Computed values

1. WC-type NbN (P-6m2), +2% biaxial strain in the (11-20) plane: GGA-PBEsol strain perpendicular to the (11-20) plane -1.079 %
2. TaTiW<sub>2</sub> (Cmm2): r²SCAN bulk modulus B<sub>0</sub> 219 GPa
3. B2 AlRu: GGA-PBEsol (remark: without LO-TO splitting) highest-frequency Γ mode without LO–TO splitting 323 1/cm
4. LuAuGe (P63mc): GGA-PBEsol enthalpy of formation -0.81 eV/atom
5. AuO<sub>2</sub>Y (P6<sub>3</sub>/mmc): GGA-PBEsol lowest zone-center optical phonon frequency (negative if imaginary) 27.35 1/cm
6. BaSi (Cmcm): GGA-PBEsol mean atomic volume 30.0 Å³/atom [expt.: volume 30.97 Å³/atom (diffraction)]
7. AlN<sub>2</sub>Sc (P3m1): HSE calculated smallest valence-to-conduction band gap at the same k-point 4.655 eV
8. CrB-type CaSi (Cmcm): GGA-PBEsol mean atomic volume 23.0 Å³/atom [expt.: volume 24.22 Å³/atom (diffraction)]
9. NVW (P4/nmm): GGA-PBE mean atomic volume 11.2 Å³/atom
10. WVC2 (P-6m2): r²SCAN enthalpy of formation -0.26 eV/atom
11. Ag<sub>3</sub>Ir (P-6m2): r²SCAN calculated energy band gap 0.00 eV
12. C<sub>2</sub>InSc<sub>6</sub>Sn (Fm-3m): GGA-PBEsol enthalpy of formation -0.81 eV/atom
13. AgRuTiW (P4mm): r²SCAN DOS within ~0.2 eV of E<sub>F</sub> 0.507 states/eV per atom, average band velocity magnitude at E<sub>F</sub> 3.646 10⁵ m/s, ħω_p (directional average) 3.587 eV, in-plane Drude plasma frequency 4.129 eV, c-axis Drude plasma frequency 2.123 eV, mean ρ<sub>0</sub> × λ over crystal directions 15.93 10⁻¹⁶ Ω m²
14. cubic antiperovskite AsNSr<sub>3</sub>: PET-MAD-S 1.6 (machine-learned potential) mean atomic volume 26.2 Å³/atom
15. wurtzite ZnO (P63mc): WC (remark: without LO-TO splitting) highest-frequency Γ mode without LO–TO splitting 547 1/cm [expt.: highest zone-centre phonon 552 cm⁻¹ (the silent B1 mode, at 10 K, by inelastic neutron scattering, on a single crystal)]
16. zinc-blende BP (F-43m), at 4 GPa: HSE calculated energy band gap 2.04 eV [expt.: BP (zincblende, F-43m) at ambient pressure: band gap 2.1 eV (300 K)]
17. 2H-SnS2 (P-3m1), +1.6% biaxial strain in the (0001) plane: PBE+D3(BJ) G<sub>VRH</sub> 22.38 GPa, Young's modulus (Voigt–Reuss–Hill average) 54.78 GPa, second-order elastic constant C<sub>11</sub> 114.0 GPa, second-order elastic constant C<sub>12</sub> 28.85 GPa, second-order elastic constant C<sub>13</sub> 13.85 GPa
18. HgK<sub>2</sub>O<sub>2</sub> (I4/mmm): PET-OMAD-S (machine-learned potential) second-order elastic constant C<sub>44</sub> 10.81 GPa, ν<sub>VRH</sub> 0.294, isotropic aggregate V<sub>P</sub> 3.201 km s⁻¹, isotropic aggregate V<sub>S</sub> 1.729 km s⁻¹, Debye temperature Θ<sub>D</sub> from the average sound velocity 208.4 K
19. Mg2SiO4 (Fd-3m), -1.6% biaxial strain in the (001) plane: GGA-PBEsol E(ε) − E(0) 6.034 meV/atom, average in-plane normal stress (+ tensile, − compressive) -6.279 GPa
20. I<sub>4</sub>K<sub>3</sub>Li (Pm-3m): rSCAN conduction-band effective mass 0.38 m0
21. N<sub>4</sub>NbTi<sub>3</sub> (P4/mmm): r2SCAN+D3(BJ)-ATM DOS within ~0.2 eV of E<sub>F</sub> 0.406 states/eV per atom
22. fcc Pd, under biaxial strain of -2% in the (001) plane: MEAM (force field) mean atomic volume 14.5 Å³/atom [expt.: unstrained Pd (Fm-3m): volume 14.75 Å³/atom (diffraction)]
23. B11 AuTi (P4/nmm): GGA-PBEsol enthalpy of formation -0.48 eV/atom
24. L12 Pt<sub>3</sub>Sc: PET-OMAD-S (machine-learned potential) (remark: without LO-TO splitting) highest-frequency Γ mode without LO–TO splitting 228 1/cm